- NbTa<sub>2</sub>C<sub>3</sub> in No. 164: r2SCAN elastic constant C<sub>33</sub> 577.8 GPa, elastic constant C<sub>44</sub> 258.5 GPa, Drude plasma energy ħω_p averaged over directions 7.614 eV, in-plane Drude plasma frequency 7.676 eV, intraband plasma energy for polarisation parallel to the c axis 7.491 eV, directionally averaged resistivity–mean free path product 7.564 10⁻¹⁶ Ω m²
- Cs2PtC2 in P-3m1: PBEsol elastic constant C<sub>33</sub> 293.3 GPa, elastic constant C<sub>44</sub> 4.76 GPa, Poisson's ratio (Voigt–Reuss–Hill average) 0.317
- ordered In<sub>0.5</sub>Ga<sub>0.5</sub>N in No. 156: PBEsol elastic constant C<sub>33</sub> 309.4 GPa, elastic constant C<sub>44</sub> 59.87 GPa, Poisson's ratio (Voigt–Reuss–Hill average) 0.301, empirically predicted hardness H<sub>V</sub> 10.77 GPa, longitudinal wave velocity of the polycrystalline aggregate 6.160 km/s, transverse wave speed c<sub>T</sub> in a polycrystalline solid 3.285 km/s
- ordered Ge<sub>0.25</sub>Si<sub>0.75</sub> in No. 156, -0.5% [0001] uniaxial strain: PBEsol elastic constant C<sub>33</sub> 204.4 GPa, elastic constant C<sub>44</sub> 46.02 GPa, strain energy E<sub>s</sub> 0.313 meV/atom, applied uniaxial stress (σ > 0 for tension) -0.967 GPa, Poisson's ratio (Voigt–Reuss–Hill average) 0.228, longitudinal wave velocity of the polycrystalline aggregate 7.265 km/s
- Ta<sub>2</sub>HfC<sub>3</sub> in No. 139: PBEsol elastic constant C<sub>33</sub> 704.4 GPa, elastic constant C<sub>44</sub> 190.0 GPa, Drude plasma energy ħω_p averaged over directions 6.783 eV, in-plane Drude plasma frequency 6.660 eV, intraband plasma energy for polarisation parallel to the c axis 7.022 eV, directionally averaged resistivity–mean free path product 9.142 10⁻¹⁶ Ω m²
- Zr<sub>2</sub>VCN<sub>2</sub> in No. 156: PBEsol elastic constant C<sub>33</sub> 453.5 GPa, elastic constant C<sub>44</sub> 194.7 GPa, Drude plasma energy ħω_p averaged over directions 4.393 eV, in-plane Drude plasma frequency 4.500 eV, intraband plasma energy for polarisation parallel to the c axis 4.170 eV, directionally averaged resistivity–mean free path product 12.44 10⁻¹⁶ Ω m²
- TiNb<sub>2</sub>N<sub>3</sub> in No. 187: PBEsol elastic constant C<sub>33</sub> 799.3 GPa, elastic constant C<sub>44</sub> 168.5 GPa, Drude plasma energy ħω_p averaged over directions 2.752 eV, in-plane Drude plasma frequency 3.233 eV, intraband plasma energy for polarisation parallel to the c axis 1.345 eV, directionally averaged resistivity–mean free path product 20.16 10⁻¹⁶ Ω m²
- xenotime YPO<sub>4</sub>: PBEsol elastic constant C<sub>33</sub> 364.2 GPa, elastic constant C<sub>44</sub> 74.14 GPa, Poisson's ratio (Voigt–Reuss–Hill average) 0.310, longitudinal wave velocity of the polycrystalline aggregate 7.351 km/s, transverse wave speed c<sub>T</sub> in a polycrystalline solid 3.858 km/s, θ<sub>D</sub>^el 563.4 K
- B<sub>2</sub>AsSb in No. 115, +3.6% (001) biaxial strain: PBEsol elastic constant C<sub>33</sub> 185.0 GPa, elastic constant C<sub>44</sub> 113.7 GPa, strain energy E<sub>s</sub> 29.31 meV/atom, mean in-plane normal stress in the tension-positive convention 7.889 GPa, Poisson's ratio (Voigt–Reuss–Hill average) 0.131, longitudinal wave velocity of the polycrystalline aggregate 6.329 km/s
- ordered Ge<sub>0.5</sub>Si<sub>0.5</sub>C in No. 160: PBEsol elastic constant C<sub>33</sub> 463.6 GPa, elastic constant C<sub>44</sub> 109.0 GPa, Poisson's ratio (Voigt–Reuss–Hill average) 0.180, longitudinal wave velocity of the polycrystalline aggregate 9.204 km/s, transverse wave speed c<sub>T</sub> in a polycrystalline solid 5.752 km/s, θ<sub>D</sub>^el 834.8 K
- AlH3 in R-3c, +1.5% biaxial strain in the (0001) plane: PBEsol elastic constant C<sub>33</sub> 115.0 GPa, elastic constant C<sub>44</sub> 54.53 GPa, strain energy E<sub>s</sub> 0.755 meV/atom, mean in-plane normal stress in the tension-positive convention 0.966 GPa, Poisson's ratio (Voigt–Reuss–Hill average) 0.028, longitudinal wave velocity of the polycrystalline aggregate 7.782 km/s
- ordered Ga<sub>0.5</sub>Al<sub>0.5</sub>N in No. 123, -2.4% (001) biaxial strain: PBEsol elastic constant C<sub>33</sub> 356.8 GPa, elastic constant C<sub>44</sub> 251.1 GPa, strain energy E<sub>s</sub> 15.30 meV/atom, mean in-plane normal stress in the tension-positive convention -12.09 GPa, Poisson's ratio (Voigt–Reuss–Hill average) 0.205, longitudinal wave velocity of the polycrystalline aggregate 9.532 km/s
- 3R-CuAlO<sub>2</sub>: BLYP elastic constant C<sub>33</sub> 480.2 GPa, elastic constant C<sub>44</sub> 31.34 GPa, Poisson's ratio (Voigt–Reuss–Hill average) 0.292, longitudinal wave velocity of the polycrystalline aggregate 6.983 km/s, transverse wave speed c<sub>T</sub> in a polycrystalline solid 3.785 km/s, θ<sub>D</sub>^el 571.0 K
- TaRuN in No. 129: PBEsol elastic constant C<sub>33</sub> 473.0 GPa, elastic constant C<sub>44</sub> 147.2 GPa, Drude plasma energy ħω_p averaged over directions 5.328 eV, in-plane Drude plasma frequency 6.301 eV, intraband plasma energy for polarisation parallel to the c axis 2.397 eV, directionally averaged resistivity–mean free path product 8.815 10⁻¹⁶ Ω m²
- AlB2-type TiB2 in P6/mmm: PBEsol elastic constant C<sub>33</sub> 474.4 GPa, elastic constant C<sub>44</sub> 275.6 GPa, Poisson's ratio (Voigt–Reuss–Hill average) 0.121, longitudinal wave velocity of the polycrystalline aggregate 11.67 km/s, transverse wave speed c<sub>T</sub> in a polycrystalline solid 7.662 km/s, θ<sub>D</sub>^el 1230 K; vs experiment: C33 = 440 GPa (single crystal), C44 = 260 GPa (single crystal, dynamic resonance), Poisson's ratio = 0.11 (ceramic, hot pressed), longitudinal speed of sound = 11.3 km/s (ceramic, elastic shock wave velocity), transverse speed of sound = 7.31 km/s (typical polycrystalline ceramic, density 4.48 g/cm3), Debye temperature = 807 K (calorimetric, low temperature, acoustic modes only convention, low-temperature heat capacity)
- Ta2VN3 in P-6m2: PBEsol elastic constant C<sub>33</sub> 875.0 GPa, elastic constant C<sub>44</sub> 247.4 GPa, Poisson's ratio (Voigt–Reuss–Hill average) 0.211, longitudinal wave velocity of the polycrystalline aggregate 7.399 km/s, transverse wave speed c<sub>T</sub> in a polycrystalline solid 4.477 km/s, θ<sub>D</sub>^el 684.6 K
- In<sub>2</sub>GaN<sub>3</sub> in No. 164, +1% (0001) biaxial strain: PBEsol elastic constant C<sub>33</sub> 370.1 GPa, elastic constant C<sub>44</sub> 100.0 GPa, strain energy E<sub>s</sub> 2.674 meV/atom, mean in-plane normal stress in the tension-positive convention 4.141 GPa, Poisson's ratio (Voigt–Reuss–Hill average) 0.300, longitudinal wave velocity of the polycrystalline aggregate 5.974 km/s
- 2H-SnS2 in P-3m1, +0.5% biaxial strain in the (0001) plane: PBE+D3(BJ) elastic constant C<sub>33</sub> 30.32 GPa, elastic constant C<sub>44</sub> 11.88 GPa, strain energy E<sub>s</sub> 0.414 meV/atom, mean in-plane normal stress in the tension-positive convention 0.708 GPa, Poisson's ratio (Voigt–Reuss–Hill average) 0.232; vs experiment: unstrained SnS2 (2H (also labelled 1T), trigonal berndtite, P-3m1): C33 = 39 GPa (single crystal, 295 K, rho*v_L^2 from time-domain Brillouin scattering velocity)
- TiSiC<sub>2</sub> in No. 115: LDA elastic constant C<sub>33</sub> 319.8 GPa, elastic constant C<sub>44</sub> 51.63 GPa, Poisson's ratio (Voigt–Reuss–Hill average) 0.360, longitudinal wave velocity of the polycrystalline aggregate 8.801 km/s, transverse wave speed c<sub>T</sub> in a polycrystalline solid 4.116 km/s, θ<sub>D</sub>^el 614.5 K
- NaO4Re in I41/a: PBEsol elastic constant C<sub>33</sub> 50.81 GPa, elastic constant C<sub>44</sub> 12.96 GPa, Poisson's ratio (Voigt–Reuss–Hill average) 0.297, longitudinal wave velocity of the polycrystalline aggregate 2.935 km/s, transverse wave speed c<sub>T</sub> in a polycrystalline solid 1.578 km/s, θ<sub>D</sub>^el 218.0 K
- Co2ZrSi2 in I4/mmm: PBEsol elastic constant C<sub>33</sub> 347.2 GPa, elastic constant C<sub>44</sub> 123.5 GPa, Poisson's ratio (Voigt–Reuss–Hill average) 0.254, longitudinal wave velocity of the polycrystalline aggregate 7.302 km/s, transverse wave speed c<sub>T</sub> in a polycrystalline solid 4.193 km/s, θ<sub>D</sub>^el 587.5 K
- TlInS<sub>2</sub>-II: PBEsol elastic constant C<sub>33</sub> 83.72 GPa, elastic constant C<sub>44</sub> 27.03 GPa, Poisson's ratio (Voigt–Reuss–Hill average) 0.302, longitudinal wave velocity of the polycrystalline aggregate 3.619 km/s, transverse wave speed c<sub>T</sub> in a polycrystalline solid 1.929 km/s, θ<sub>D</sub>^el 224.2 K
- TaVMoC<sub>2</sub> in No. 160: r2SCAN elastic constant C<sub>33</sub> 465.9 GPa, elastic constant C<sub>44</sub> 140.7 GPa, Drude plasma energy ħω_p averaged over directions 5.642 eV, in-plane Drude plasma frequency 5.324 eV, intraband plasma energy for polarisation parallel to the c axis 6.231 eV, directionally averaged resistivity–mean free path product 7.918 10⁻¹⁶ Ω m²
- hexagonal close-packed Na: PBEsol elastic constant C<sub>33</sub> 17.99 GPa, elastic constant C<sub>44</sub> 2.72 GPa, Poisson's ratio (Voigt–Reuss–Hill average) 0.295, longitudinal wave velocity of the polycrystalline aggregate 3.634 km/s, transverse wave speed c<sub>T</sub> in a polycrystalline solid 1.958 km/s, θ<sub>D</sub>^el 198.2 K; vs experiment: Debye temperature = 159 K (hcp, calorimetric, low-temperature limit); Na (Im-3m): transverse speed of sound = 1620 m/s (at 12 MHz); Na (bcc, Im-3m): Poisson's ratio = 0.34 (298 K, annealed), longitudinal speed of sound = 3310 m/s
- BeSO4 in I-4, +2% biaxial strain in the (001) plane: PBEsol elastic constant C<sub>33</sub> 82.39 GPa, elastic constant C<sub>44</sub> 31.10 GPa, strain energy E<sub>s</sub> 0.961 meV/atom, mean in-plane normal stress in the tension-positive convention 0.885 GPa, Poisson's ratio (Voigt–Reuss–Hill average) 0.102, longitudinal wave velocity of the polycrystalline aggregate 5.495 km/s
- ordered In<sub>0.75</sub>Al<sub>0.25</sub>P in No. 115: PBEsol elastic constant C<sub>33</sub> 100.4 GPa, elastic constant C<sub>44</sub> 46.03 GPa, Poisson's ratio (Voigt–Reuss–Hill average) 0.289, empirically predicted hardness H<sub>V</sub> 5.277 GPa, longitudinal wave velocity of the polycrystalline aggregate 5.251 km/s, transverse wave speed c<sub>T</sub> in a polycrystalline solid 2.859 km/s
- GaBAs<sub>2</sub> in No. 160, +2.4% (0001) biaxial strain: PBEsol elastic constant C<sub>33</sub> 206.9 GPa, elastic constant C<sub>44</sub> 58.02 GPa, strain energy E<sub>s</sub> 11.47 meV/atom, mean in-plane normal stress in the tension-positive convention 4.418 GPa, Poisson's ratio (Voigt–Reuss–Hill average) 0.197, longitudinal wave velocity of the polycrystalline aggregate 5.557 km/s
- TiWRuC in No. 186: PBEsol elastic constant C<sub>33</sub> 508.5 GPa, elastic constant C<sub>44</sub> 53.05 GPa, Poisson's ratio (Voigt–Reuss–Hill average) 0.348, longitudinal wave velocity of the polycrystalline aggregate 5.843 km/s, transverse wave speed c<sub>T</sub> in a polycrystalline solid 2.823 km/s, θ<sub>D</sub>^el 407.6 K
- YSeH in No. 187: PBEsol elastic constant C<sub>33</sub> 191.7 GPa, elastic constant C<sub>44</sub> 72.28 GPa, Poisson's ratio (Voigt–Reuss–Hill average) 0.191, longitudinal wave velocity of the polycrystalline aggregate 5.622 km/s, transverse wave speed c<sub>T</sub> in a polycrystalline solid 3.475 km/s, θ<sub>D</sub>^el 453.0 K
- ScCu<sub>2</sub>Si<sub>2</sub> in No. 139: PBEsol elastic constant C<sub>33</sub> 246.3 GPa, elastic constant C<sub>44</sub> 87.12 GPa, Poisson's ratio (Voigt–Reuss–Hill average) 0.270, longitudinal wave velocity of the polycrystalline aggregate 6.590 km/s, transverse wave speed c<sub>T</sub> in a polycrystalline solid 3.700 km/s, θ<sub>D</sub>^el 505.2 K
- alpha-quartz SiO<sub>2</sub> in No. 154: PBEsol elastic constant C<sub>33</sub> 93.27 GPa, elastic constant C<sub>44</sub> 53.51 GPa, longitudinal wave velocity of the polycrystalline aggregate 5.706 km/s, transverse wave speed c<sub>T</sub> in a polycrystalline solid 3.899 km/s, θ<sub>D</sub>^el 540.5 K; vs experiment: C33 = 105.75 GPa (α-quartz, single crystal, 293 K, ultrasonic), C44 = 58.2 GPa (α quartz, single crystal), longitudinal speed of sound = 6.05 km/s (α-quartz, 298 K), transverse speed of sound = 4.09 km/s (295 K, Voigt-Reuss-Hill average of measured elastic constants), Debye temperature = 586 K (quartz, single crystal)
- AlB2-type ScB<sub>2</sub>: PBEsol elastic constant C<sub>33</sub> 381.9 GPa, elastic constant C<sub>44</sub> 195.3 GPa, Poisson's ratio (Voigt–Reuss–Hill average) 0.123, longitudinal wave velocity of the polycrystalline aggregate 11.21 km/s, transverse wave speed c<sub>T</sub> in a polycrystalline solid 7.351 km/s, θ<sub>D</sub>^el 1118 K; vs experiment: Debye temperature = 790 K (AlB2 type, calorimetric, corrected value from low-temperature heat capacity)